We ran MACE-MPA-0+D3(BJ) (machine-learned potential) on half-Heusler TaFeSb (F-43m) and found that its longitudinal sound velocity v_l (polycrystalline) is 5.378 km s⁻¹, its v_t (polycrystal) is 2.444 km s⁻¹ and its θ_D^el is 320.5 K.

When Li2PdGa (#216) is calculated with PET-MAD-S 1.6 (machine-learned potential), the lowest q = 0 optical phonon frequency ν_opt (minus sign if imaginary) is 151.2 cm⁻¹.

When rhombohedral BaTiO3 (#160) (-1% uniaxial strain along [0001]) is calculated with GW (G₀W₀@LDA), the theoretical VBM–CBM gap is 4.24 eV. When BaTiO3 (P4mm) is measured, the band gap is 3.2 eV (undoped).

When CdMnS2 (#166) (on the lattice of CdMnSe2) is calculated with DFT-PBE, the maximum atom-resolved spin moment is 4.374 μB.

When Y4GaN5 (#160) is calculated with PET-MAD-S 1.6 (machine-learned potential), the ΔE_f is -1.39 eV per atom.

We ran DFT-PBEsol on Ga3AlO6 (#8) (at 9 GPa) and found that its lattice parameter a is 11.87 Å, its b is 2.964 Å, its cell length c is 5.717 Å, its theoretical density is 5.654 g/cm3, its average nearest-neighbor distance is 1.833 Å and its shortest Ga nearest-neighbour distance is 1.812 Å.

We ran DFT-PBE on Ge3SiO8 (P2) (+4.5% uniaxial strain along [100], other dimensions held) and found that its static k value is 17.0.

When W2CoAl5 (#123) (+1.5% uniaxial strain along [100]) is calculated with DFT-PBE, the average DOS within approximately ±0.2 eV of the Fermi level is 0.415 states/eV per atom, the spin polarisation in the vicinity of the Fermi level is -54.52 % and the maximum atom-resolved spin moment is 1.309 μB.

When HfZrSi2O8 (#119) (+1.2% uniaxial strain along [100]) is calculated with PET-MAD-S 1.6 (machine-learned potential), the mean atomic volume is 11.0 Å^3/atom.

When Fe3PtPd (#99) is calculated with MACE-MPA-0 (machine-learned potential), the Voigt–Reuss–Hill shear modulus is 68.72 GPa, the aggregate Young's modulus Y (VRH) is 182.1 GPa, the elastic tensor component C11 is 289.0 GPa, the elastic tensor component C12 is 86.31 GPa, the elastic tensor component C13 is 153.9 GPa and the elastic tensor component C33 is 199.7 GPa.

We ran DFT-PBEsol on TaWMoN3 (#146) and found that its ΔE_f is -0.74 eV per atom.

When B20 PtAl (at 2 GPa) is calculated with DFT-r2SCAN (remark: doubtful), the average DOS within approximately ±0.2 eV of the Fermi level is 0.153 states/eV per atom.

We ran DFT-r2SCAN on Si4GeC3 (#215) (-2% uniaxial strain along [111]) (remark: doubtful) and found that its average DOS within approximately ±0.2 eV of the Fermi level is 0.085 states/eV per atom.

When BaYCuCoO5 (#99) (+3% uniaxial strain along [100]) is calculated with DFT-PBEsol, the cell length c is 7.383 Å, the theoretical density is 6.539 g/cm3, the average nearest-neighbor distance is 2.042 Å, the shortest Cu nearest-neighbour distance is 1.899 Å, the d_max from Cu to its first coordination shell is 1.976 Å and the mean ε_trans is -0.951 %.

We ran PBE+D3(BJ) on W4S7Se (#6) (-1% uniaxial strain along [010]) and found that its mean atomic volume is 17.6 Å^3/atom.

We ran PET-OMat-S+D3(BJ) (machine-learned potential) on Sn2CSe6 (#21) (at 3 GPa) and found that its mean atomic volume is 30.2 Å^3/atom.

When a sheet of MoSe2 (-0.5% uniaxial strain along a shortest lattice vector) is calculated with DFT-PBE, the strain energy per atom is 0.320 meV per atom and the uniaxial membrane stress (negative in compression) is -0.530 N/m.

We ran HSE06@PBE on Ba2ZrSnO6 (#225) and found that its theoretical direct band gap is 6.131 eV. Measurements on BaZr0.5Sn0.5O3 (alloy, Pm-3m) find a band gap of 4.2 eV (UV-vis diffuse reflectance at room temperature).

We ran DFT-r2SCAN on Na3NbSe4 (I-43m) and found that its average electron effective mass is 0.96 m₀.

We ran DFT-r2SCAN on C15 ScAl2 (#227) (+0.75% uniaxial strain along [111]) and found that its average DOS within approximately ±0.2 eV of the Fermi level is 0.554 states/eV per atom.

When AgAuS (#70) (-1.2% biaxial strain in the (001) plane) is calculated with DFT-PBEsol, the strain energy per atom is 0.399 meV per atom and the ⟨σ_∥⟩ (tension positive) is -0.226 GPa.

When GdScTe2 (#166) (+1.6% uniaxial strain along [1-100]) is calculated with DFT-PBEsol, the avg. Fermi velocity v_F is 2.969 10⁵ m/s, the maximum atom-resolved spin moment is 6.672 μB, the strain energy per atom is 0.734 meV per atom and the applied uniaxial stress (σ > 0 for tension) is 0.656 GPa.

When GaSbSe3 (#62) is calculated with DFT (LDA), the ΔE_f is -0.34 eV per atom.

When BaSrTiO4 (#107) is calculated with HSEsol, the theoretical VBM–CBM gap is 3.35 eV.